1T-niobium(IV) telluride (No. 164), (0001) biaxial strain, ε = -1.5% / vdW-DF-C09 / wavenumber of the lowest-lying optical phonon at the Brillouin zone centre (negative if imaginary) 114.5 cm^-1
PtCo3Si4 (Amm2) / DFT (PBEsol) / net spin moment 0.17 μB per atom
Al8P3NAs4 (R3m) / GFN1-xTB (tight binding) / wavenumber of the lowest-lying optical phonon at the Brillouin zone centre (negative if imaginary) 43.10 cm^-1
GeSb₂Se₄ (No. 119) / DFT (r2SCAN) / formation energy -0.14 eV/atom
SrZn13 (Fm-3c), -3% biaxial strain in the (001) plane / MACE-MPA-0 (machine-learned potential) / E_strain 13.70 meV atom⁻¹ / mean in-plane normal stress in the tension-positive convention -4.722 GPa
Pd2NiSi6 (I4/mmm) / DFT (PBEsol) / mean density of states in a window of roughly ±0.2 eV centred on EF 0.331 states/eV per atom
CuGaCl₄ (No. 65), at 8 GPa / DFT (PBEsol) / lattice constant a 7.644 angstrom / b 8.040 angstrom / cell length c 3.476 angstrom / mass per unit volume 4.277 g/cm3 / average distance from each atom to its closest neighbor 2.315 angstrom / minimum first-shell coordination distance d_min of Cu 2.331 angstrom
Mg₂ZnCl₆ (No. 12), (001) biaxial strain, ε = -2% / MACE-MPA-0+D3(BJ) (machine-learned potential) / atomic volume 21.1 Å3/atom
W3Mo5 (C2/m) / PET-OMAD-S (machine-learned potential) / G_VRH 102.9 GPa / Hill-averaged Young's modulus 274.2 GPa
ordered Hf₀.₅Zr₀.₅O₂ (No. 115), (001) biaxial strain, ε = -1.6% / HSE06@PBE / calculated smallest direct gap 6.474 eV
Cu5Ge2 (R-3m), -3.6% biaxial strain in the (0001) plane, other dimensions held / DFT (PBE) (remark: doubtful) / E_strain 34.70 meV atom⁻¹
MoRu (P-6m2) / DFT (LDA) (remark: without LO-TO splitting) / highest optical phonon frequency at Γ 173 cm^-1
InGaAlP₃ (No. 156) / DFT (PBE) / hole effective mass mh* harmonically averaged over directions 0.244 m_0
ordered MoS₁.₅Se₀.₅, 2D sheet, in-plane εxx = εyy = +2% / HSE06@PBE (remark: doubtful) / ionization potential 6.10 eV
TaVTe₈ (No. 89) / DFT (LDA) / net spin moment 0.00 μB per atom
CsLiMn3O6 (C2) / PBE+U / max. atomic spin moment ms 3.764 μB
CdZnSSe (P3m1), -2.4% uniaxial strain along [0001] / HSE06@PBE / calculated smallest direct gap 2.408 eV; vs observed: Cd0.5Zn0.5S0.5Se0.5 (wurtzite, P63mc): band gap 2.43 eV (film, 300 K, optical transmission)
ordered Sc₀.₆Ga₀.₄N (No. 166) / DFT (PBEsol) / mass per unit volume 5.457 g/cm3 / average distance from each atom to its closest neighbor 2.177 angstrom / lattice constant a 3.120 angstrom / cell length c 37.28 angstrom / avg. NN distance at the Ga site (6 neighbors) 2.155 angstrom
Ti₃Nb₂N₅ (No. 166) / DFT (PBEsol) / atomic volume 9.8 Å3/atom
CsCl-type MgRh / MACE-MPA-0 (machine-learned potential) / atomic volume 15.4 Å3/atom; vs observed: volume 14.88 Å³/atom (diffraction)
Zr2SnMoSe8 (P2/m) / hybrid DFT (HSE06) / calculated bandgap 0.00 eV
Ba2YNi3O7 (Pmmm) / DFT (r2SCAN) / max. atomic spin moment ms 1.500 μB
MnP-type FeAs (Pnma), +1.5% biaxial strain in the (100) plane, other dimensions held / LAK / net spin moment 0.00 μB per atom
B2 TiRu (Pm-3m) / DFT (PBEsol) / atomic volume 14.1 Å3/atom; vs observed: volume 14.47 Å³/atom (diffraction)